First-principles data

r²SCAN predicts that Mn2Co5Si12 (P4/mmm) has an average volume per atom of 12.0 Å^3/atom.
r2SCAN+rVV10 gives C4S6 (P21/c) an average volume per atom of 19.0 Å^3/atom. As measured, it has a volume of 19.03 Å³/atom (293 K, diffraction).
r²SCAN gives KCaReO5 (P4/nmm) an average volume per atom of 18.1 Å^3/atom.
HSEsol gives BaSrAlTaO6 (F-43m) an average volume per atom of 11.9 Å^3/atom.
optB86b-vdW predicts that Ta3Au2 (I4/mmm) has an average volume per atom of 17.5 Å^3/atom.
r2SCAN+rVV10 gives Ba11Sb4Te5 (Cc) an average volume per atom of 42.0 Å^3/atom.
HSE06 predicts that YWO4 (Cmmm) has an average volume per atom of 12.9 Å^3/atom.
r2SCAN+rVV10 predicts that Cs2Sb2TeS3 (P-1) has an average volume per atom of 34.4 Å^3/atom.